Simulation summary

Formula & Symmetry & System & Method & Remark & Result & lab value \\
\hline
braggite (PdPt$_{3}$S$_{4}$) & - & I on the S site, 1 in every 16 substituted & HSE06 & doubtful: it includes the strain energy of another functional's geometry & ΔE$_{sub}$ 2.45 eV & - \\
Cd3Zn3S2Se4 & Pm & neutral H interstitial, 24-atom cell, from the pure elements & optB88-vdW & doubtful: it includes the strain energy of another functional's geometry & E$_{form}$ 2.12 eV & - \\
Co$_{4}$PtNi$_{4}$ & I4/mmm & neutral Ni vacancy defect, 27-atom supercell & BEEF-vdW & - & electronic DOS in a window of about ±0.4 eV centered on the Fermi energy 1.114 states/eV per atom; spin polarization ratio near the Fermi energy -64.16 %; M$_{tot}$ per cell 28.17 μB; maximum local spin moment 1.778 μB & - \\
W$_{3}$Mo & C2/m & Pb on the Mo site, 1 in every 8 substituted & PBEsol & - & electronic DOS in a window of about ±0.4 eV centered on the Fermi energy 0.494 states/eV per atom & - \\
Hf2WTiO8 & Immm & - & r2SCAN & doubtful & electronic DOS in a window of about ±0.4 eV centered on the Fermi energy 0.264 states/eV per atom; spin polarization ratio near the Fermi energy 76.10 % & - \\
CaNiGa$_{4}$ & Pmma & neutral Ca interstitial, vs. pure elements, 24 atoms/cell & HSE06 & doubtful: it includes the strain energy of another functional's geometry & E$_{form}$ 4.26 eV & - \\
NiPd$_{3}$Cu$_{8}$Si$_{4}$ & Immm & - & r2SCAN & doubtful: the cell and its end members may not have kept one structure & ΔH$_{mix}$ relative to NiCu$_{2}$Si (I4/mmm) and PdCu$_{2}$Si (I4/mmm) 3.286 meV per atom & - \\
KCuH2 & C2/m & (110) surface, 4.2 Å film & HSE06 & - & calculated E$_{g}$ (direct) 2.920 eV & - \\
Rh$_{6}$Sn$_{6}$SbS$_{5}$ & P1 & close dopant pair & CHGNet 0.3.0+D3(BJ) (machine-learned potential) & - & defect–defect interaction energy (negative if attractive) -0.047 eV & - \\
Ca$_{2}$BiSbO$_{6}$ & R$\bar{3}$ & Sn on the Sb site, 1 in every 4 substituted & HSE06 & doubtful & M$_{tot}$ per cell 0.250 μB; maximum local spin moment 0.021 μB & - \\
HfZrIrW$_{3}$ & R3m & - & MACE-MPA-0 (machine-learned potential) & - & Hill-averaged shear modulus G$_{H}$ 89.31 GPa; E$_{VRH}$ 238.8 GPa; largest normal-mode wavenumber at the simulation cell's Brillouin-zone center 186.1 1/cm; Poisson's ratio (Voigt–Reuss–Hill average) 0.337; longitudinal sound velocity v$_{l}$ (polycrystalline) 4.827 km s⁻¹; polycrystalline transverse sound velocity 2.393 km s⁻¹ & - \\
Y$_{3}$PdIn$_{2}$Al$_{3}$ & P31m & neutral H interstitial, vs. pure elements, 27 atoms/cell & PBEsol & - & E$_{form}$ -0.12 eV & - \\
1T-ZrTe$_{2}$ & P$\bar{3}$m1 & - & vdW-DF-cx & doubtful & electronic DOS in a window of about ±0.4 eV centered on the Fermi energy 0.311 states/eV per atom & - \\
(010)-oriented double perovskite Ca$_{2}$ScOsO$_{6}$ surface & - & 8.4 Å slab & HSE06 & not the ground state & ⟨d$_{NN}$⟩ 1.995 Å; slab thickness d between the centres of the outermost atoms 7.450 Å; smallest interatomic separation 1.835 Å & - \\
YPo & Fm$\bar{3}$m & - & r2SCAN & - & V/N 31.8 Å^3/atom & volume 30.53 Å³/atom (diffraction) \\
(10$\bar{1}$1)-oriented Ir$_{3}$Zn$_{2}$ surface & R$\bar{3}$m & 4.7 Å slab & HSE06 & - & calculated band gap E$_{g}$ 0.00 eV & - \\